First-principles data

| Compound | Space group | Case | Theory | Remark | Result | lab value |
|---|---|---|---|---|---|---|
| CaPdO3 | P63/mmc | P = 12 GPa | DFT-HSE06 | - | calculated minimum vertical band gap 3.369 eV; m_h* (harmonic average over directions) 2.014 m_e | - |
| C16H30Si2 | P-1 | P = 1.5 GPa | HSE06+D3(BJ) | - | calculated minimum vertical band gap 4.873 eV; m_h* (harmonic average over directions) 2.584 m_e | - |
| C8H6N2O2Se4 | P-1 | using the C8H6N2O2S4 cell parameters | HSE06+D3(BJ) | - | calculated minimum vertical band gap 1.154 eV; m_h* (harmonic average over directions) 0.412 m_e | - |
| 8H-SiC | P63mc | sheared by +1.8% between the [11-20] and [1-100] axes | evGW0@r²SCAN | - | calculated minimum vertical band gap 3.844 eV; median optical transition energy 8.660 eV | unstrained SiC (3C, F-43m): smallest direct gap 6.0 eV (298 K) |
| β-CsSnBr3 | - | (001) biaxial strain, ε = +3% | DFT-HSE06 | - | calculated minimum vertical band gap 1.223 eV; energy relative to the unstrained structure 8.195 meV per atom; mean in-plane normal stress in the tension-positive convention 1.040 GPa | - |
| Ca2Ga2O5 | Ima2 | +1.2% uniaxial strain along [010] | DFT-HSE06 | - | calculated minimum vertical band gap 3.885 eV; median optical transition energy 10.86 eV | - |
| BaSrLi2S2F2 | P4mm | - | DFT-HSE06 | - | calculated minimum vertical band gap 4.576 eV | - |
| Hf2PtS6 | C2/m | P = 6 GPa | HISS | - | calculated minimum vertical band gap 1.690 eV; m_h* (harmonic average over directions) 0.585 m_e | - |
| Cs3RhF6 | C2/m | +2% [010] uniaxial strain | DFT-HSE06 | - | calculated minimum vertical band gap 4.688 eV | - |
| Cs2CdZnF6 | Fm-3m | - | DFT-HSE06 | - | calculated minimum vertical band gap 5.624 eV | - |
| C2N4O4S3 | C2/c | P = 1.5 GPa | DSH | - | calculated minimum vertical band gap 3.802 eV | - |
| Na2PbBr4 | C2/m | - | DFT-HSE06 | - | calculated minimum vertical band gap 3.837 eV | - |
| Cs2SrClI3 | Immm | - | DFT-PBEsol | - | calculated minimum vertical band gap 3.929 eV | - |
| CSe2 | P42/mnm | at 3 GPa | rev-vdW-DF2 | - | calculated minimum vertical band gap 1.513 eV | - |
| BaBi2O4 | R-3m | - | HSE06+D3 | - | calculated minimum vertical band gap 3.759 eV; Hill shear modulus 8.21 GPa; modulus of elasticity (Hill average) 23.17 GPa; elastic tensor component C11 108.4 GPa; elastic tensor component C12 93.60 GPa; elastic tensor component C13 17.33 GPa | - |
| MgCd2Zn2O5 | I-4m2 | (001) biaxial strain, ε = +0.8% | DFT-HSE06 | - | calculated minimum vertical band gap 1.947 eV; median optical transition energy 8.544 eV | - |
| N | P63/mmc | at 0.5 GPa | HSE06+D3 | - | calculated minimum vertical band gap 9.131 eV; median optical transition energy 13.92 eV | N2 (Pa-3): optical gap 8.5 eV (film, 6 K, VUV absorption) |
| CdSe | P42/mnm | - | DFT-HSE06 | - | calculated minimum vertical band gap 1.666 eV | CdSe (hexagonal, P63mc): band gap 1.7 eV |
| C4Cl3CoO4Pb | R3 | - | DD-r²SCANH | - | calculated minimum vertical band gap 5.063 eV | - |
| Sr2Ca2PBiO | I4mm | - | DFT-PBEsol | - | calculated minimum vertical band gap 0.811 eV | - |
| MgCdSeTe | R3m | (10-10) biaxial strain, ε = +1% | DFT-HSE06 | - | calculated minimum vertical band gap 1.697 eV; energy relative to the unstrained structure 1.151 meV per atom; mean in-plane normal stress in the tension-positive convention 0.662 GPa | - |
| C5BCl2MnO5 | Fdd2 | - | HSE06+D3 | - | calculated minimum vertical band gap 5.107 eV | - |
| Cd2HgS2Te | Cm | - | B3LYP | - | calculated minimum vertical band gap 1.156 eV | - |
| C28H15N5 | P-1 | at 1 GPa | HSE06+D3(BJ) | doubtful | calculated minimum vertical band gap 0.419 eV | - |
| CsK2AsO4 | I-42m | -1% [110] uniaxial strain | DFT-PBEsol | - | calculated minimum vertical band gap 3.514 eV | - |
| ordered ZnS0.25Te0.75 | R3m | - | DFT-HSE06 | - | calculated minimum vertical band gap 1.449 eV | - |
| Pb2HfSnO6 | P4/mmm | - | GW (G₀W₀@r²SCAN) | - | calculated minimum vertical band gap 3.187 eV | - |
| KBaAs | P-62m | - | MN12-SX | - | calculated minimum vertical band gap 1.085 eV; m_h* (harmonic average over directions) 0.440 m_e | - |
| chalcopyrite ZnSiP2 | - | - | DFT-HSE06 | - | calculated minimum vertical band gap 2.003 eV; m_h* (harmonic average over directions) 0.303 m_e | smallest direct gap 2.96 eV (300 K, electroreflectance), hole mass 0.4 m_e |
| ZrPtS4 | P2/m | - | r²SCAN+D3(BJ) | - | calculated minimum vertical band gap 1.128 eV | - |
| MgHg4S2Se3 | R3m | -2.25% biaxial strain in the (0001) plane | DFT-HSE06 | - | calculated minimum vertical band gap 0.321 eV | - |
| Mg2HgZn2Se5 | R3m | - | AK13 | - | calculated minimum vertical band gap 1.774 eV | - |